Benchmark for Na2Mg5(PO4)4 (P-1)

### Volume
| source | value | notes |
|---|---|---|
| lab | 11.21 Å³/atom | 297 K, diffraction |
| DFT (r2SCAN) | 11.19 Å³/atom | calculated |